First-principles data

Sc₆Co₅ (I4/mmm, #139); r²SCAN; net magnetic moment μ 0.15 Bohr magnetons per atom
ordered CdSe₀.₂₅S₀.₇₅ (Pmn2₁, #31), O interstitial; r2SCAN, against HSE06's band edges; donor depth below E_c 1.37 eV; distance of the deepest charge transition level from the closer band edge 0.64 eV
ordered Hf₀.₅Zr₂.₅Si₂ (P4/m, #83), (310) surface; r²SCAN; work function 3.81 eV
Ti₂TcCo (Fm3̄m, #225), (110) surface; r²SCAN; work function 4.51 eV
Ga₂Se₅ (Cc, #9); the study of doping limits (r2SCAN+rVV10, against HSE06's band edges); E_pin(p-type) − E_VBM 0.00 eV
Mg15Hf48GeN16 (Fmm2); r²SCAN; average volume per atom 17.6 A^3/atom
LuZrCo4B4 (P4/mmm); r²SCAN; ρ_calc 8.51 g/cm3; formation energy with respect to competing phases 22 meV atom⁻¹; atomization energy per atom 5.94 eV per atom; density of states at the Fermi energy 0.46 per eV per atom
TiNb₃Sn₂C₂ (P3m1, #156); r²SCAN; elongation ratio of the Wulff shape 1.1; flatness of the Wulff polyhedron 1; average surface energy of the equilibrium crystal shape 1.78 J/m²; ΔE_f (5 nm particle) -0.344 eV per atom; equilibrium crystal shape (ECS) sphericity Ψ 0.95
Ta₂₄B₆OTe₄₇ (Pm, #6), spin-restricted; r2SCAN+rVV10; ρ_calc 8.50 g/cm3; atomization energy per atom 5.11 eV per atom; density of states at the Fermi energy 0.245 per eV per atom
Sc₅Co₂In₄ (Pbam, #55); r2SCAN+rVV10; bulk modulus 86 GPa
Sr₂GdCu₃O₇ (Pmmm, #47); r2SCAN+U; bulk modulus 136 GPa
CoIrBe₂ (Fm3̄m, #225), (110) surface; r²SCAN; surface energy 2.41 J/m²
Y₅Ni₂Bi (I4/mcm, #140); r²SCAN; energy cost of the most favourable interchange of two atoms of different species 1.18 eV
Hf4GaC2 (Cmcm), interstitial B; r²SCAN; binding energy of a single interstitial B atom -1.37 eV; excess volume of the cell with one added B atom over the pristine cell 7.5 Å³; Δμ_tot of the cell upon incorporation of a single B atom 0.00 Bohr magnetons
strontium scandate (Cmcm, #63), (130) surface; r²SCAN; valence band maximum below the vacuum level 4.66 eV
Mg2HfIn3 (Cmmm), (110) surface; r²SCAN; work function 3.98 eV
barium trisulfide (P4̄2₁m, #113); HSE06; calculated smallest direct band-gap energy E_g,dir 2.49 eV; calculated band gap in the presence of spin-orbit coupling 2.46 eV; ρ_calc 3.86 g/cm3; formation energy with respect to competing phases 3 meV atom⁻¹; vs observed: density = 3.94 g/cm³; BaS3 (P-421m): optical gap = 2.6 eV (give or take 0.1, at room temperature, from a Tauc plot of transmittance, on a polycrystalline film), band gap = 2.51 eV (nanostructure, diffuse reflectance)
HgCd2Te3 (P3m1); r²SCAN; high-frequency dielectric constant ε_∞ (r2SCAN) 9.65
CsAu₄Bi₁₂ (Im3̄, #204); r2SCAN+rVV10; G 16 GPa; Young's modulus 43 GPa
SrCa₇Nb₁₆O₃₂ (Cm, #8); r2SCANh; calculated band gap in the presence of spin-orbit coupling 2.04 eV; ρ_calc 5.58 g/cm3; formation energy with respect to competing phases 3 meV atom⁻¹
Li2B2Se5 (Cmcm); r2SCAN+rVV10; G 9 GPa; Young's modulus 23 GPa
NbRu₃₅ (P6̄m2, #187), spin-restricted; r²SCAN; ρ_calc 12.31 g/cm3; atomization energy per atom 6.31 eV per atom; density of states at the Fermi energy 0.756 per eV per atom
Er2Rh2Th2HfO12 (C2/m); r²SCAN; formation energy -3.14 eV per atom
V3Co (Pm-3n), (321) surface, no spin; r²SCAN; work function 3.98 eV
Ag₈In₇WTe₈Se₈ (C2, #5), (130) surface; r2SCAN+rVV10 (remark: perhaps lowered by a distortion); surface energy 0.42 J/m²
Rb₂ErCl₅ (Pnma, #62), (101) surface; r2SCAN+rVV10; surface energy 0.20 J/m²
Ca₃Ga₂N₄ (I4₁/acd, #142); r²SCAN; net magnetic moment μ 0.00 Bohr magnetons per atom
Ca₅Ge₂As₆ (Pbam, #55); r²SCAN; average volume per atom 24.3 A^3/atom
Ti₄MoCo (Cmmm, #65), (130) surface; r²SCAN; work function 3.31 eV
HfRhSi (Pnma, #62); r²SCAN; ρ_calc 10.97 g/cm3; formation energy with respect to competing phases -60 meV atom⁻¹; atomization energy per atom 6.61 eV per atom; density of states at the Fermi energy 0.64 per eV per atom
ordered Mg₀.₇₅Hg₀.₂₅Se (P4̄3m, #215), (100) surface; r2SCAN+rVV10; surface energy 0.62 J/m²
CePtSi (I4₁md, #109), neutral Pt vacancy; r²SCAN; net moment change per monovacancy (ΔM_vac) 0.03 Bohr magnetons